First-principles data

OFR2 gives Cs2NaInH6 (space group Fm-3m) (at 3 GPa) a V/N of 15.2 Å3/atom.
HSE predicts that stannite CdCu2SiTe4 (+1% (110) biaxial strain) has a calculated minimum vertical band gap of 1.229 eV, an E_strain of 1.652 meV/atom and a ⟨σ_∥⟩ (tension positive) of 0.929 GPa.
r²SCAN gives rhombohedral Al2Hf3B4 (space group R32, No. 155) (uniaxially strained by -1.6% along [1-100]) a lowest zone-centre optic mode frequency (negative when imaginary) of 115.2 cm⁻¹.
GGA-PBEsol gives NbCd2Ag (space group P4/mmm) a ΔH_f of 0.04 eV/atom.
HSE gives Ca2Al3GaTe8 (space group Pm) (remark: doubtful: it includes the strain energy of another functional's geometry) a CaAl2Te4–CaGa2Te4 mixing energy (Cccm endmembers as reference) of 0.391 meV/atom.
HSE gives monoclinic LaAcK2Se4 (space group P2/m, No. 10) (remark: doubtful) an electron band mass of 0.57 m_0.
GGA-PBEsol gives zinc blende ZnS (uniaxially strained by -1% along [001]) (remark: without LO-TO splitting) a top zone-centre optical mode of 282 cm⁻¹. Measurements on unstrained ZnS (F-43m) find a highest zone-centre phonon of 276.9 cm⁻¹ (inelastic neutron scattering at room temperature).
PET-OMAD-S (machine-learned potential) predicts that InGa2Sb3 (space group C2/m) has a lowest zone-centre optic mode frequency (negative when imaginary) of 26.93 cm⁻¹, an average lattice thermal conductivity at 300 K of 6.114 W/(m·K) and an isotopically pure lattice thermal conductivity κ_pure at 300 K, averaged over x, y and z of 6.145 W/(m·K).